First-principles data

Formula & Space group & System & Theory & Remark & Result & experimental value \\
\hline
hafnium disulphide & Pa-3 & - & PET-MAD-S 1.6+D3(BJ) (machine-learned potential) & - & volume 20.3 Å³/atom & - \\
HgPbSSe & P6_3mc & - & HSE06 & - & ρ 6.658 g cm⁻³; ⟨dNN⟩ 2.684 angstrom; a-axis length 4.227 angstrom; unit cell dimension c 16.72 angstrom; ⟨d⟩ from the Pb site to its 4 NNs 2.979 angstrom & - \\
TiN & P-6m2 & - & OFR2 & - & density of states N(E) averaged over approximately EF ± 0.2 eV 0.526 states/eV per atom; average electron speed at the Fermi level 2.891 10⁵ m/s; spin polarisation of the electronic states near the Fermi level 43.15 %; largest single-site spin moment (m_max) 0.525 μ_B & - \\
CsLiNaP & R3m & - & r²SCAN & - & electron effective mass m* 0.20 m0 & - \\
Al2Br4ClI & P1 & - & optB88-vdW & - & electron effective mass m* 0.87 m0 & - \\
Sn4S3SeTe4 & P3m1 & - & BEEF-vdW & doubtful: it relaxed to a cell whose proportions differ from the given one's by over 8% & volume 30.8 Å³/atom & - \\
Al3In3NP5 & P3m1 & at a pressure of 3 GPa & AM05 & - & computed VBM–CBM gap 0.00 eV & - \\
ClI2Sc & C2/m & - & r2SCAN+D3(BJ) & doubtful & electron effective mass m* 1.56 m0 & - \\
ordered In0.5Ga0.5S & P3m1 & - & LDA & - & computed direct gap Eg,dir 0.912 eV & - \\
monoclinic Ba2BiO6Ta & - & - & HSE06 & - & computed VBM–CBM gap 3.54 eV & Ba2BiO6Ta (R-3): band gap = 3.2 eV (film, 40 nm, optical absorption) \\
Au2S3Sn & Cc & - & HSE06 & - & E_f -0.14 eV atom⁻¹ & - \\
As2B3InSb2 & C2 & - & PET-OMat-S (machine-learned potential) & - & aggregate shear-wave velocity VS 3.062 km/s; Debye temperature ΘD from the average sound velocity 375.3 K & - \\
Ca2Cl5Rb & Immm & +1.2% shear deformation between [010] and [100] & HSE06 & - & ⟨dNN⟩ 2.865 angstrom; minimum first-shell distance around Ca 2.711 angstrom; longest Ca bond length in the first coordination shell 2.882 angstrom & - \\
S4SrW & I4_1/a & - & HSE06 & - & computed VBM–CBM gap 2.01 eV & - \\
La4As & Pm-3m & - & HSE06 & - & lowest optical-branch frequency at the BZ center (negative for an imaginary mode) 52.09 1/cm & - \\
Nb3Ir2NiZnAl2 & Amm2 & - & r²SCAN & - & ρ 10.27 g cm⁻³; ⟨dNN⟩ 2.600 angstrom; a-axis length 2.925 angstrom; lattice parameter b 12.65 angstrom; unit cell dimension c 7.349 angstrom; ⟨d⟩ from the Nb site to its 13 NNs 2.839 angstrom & - \\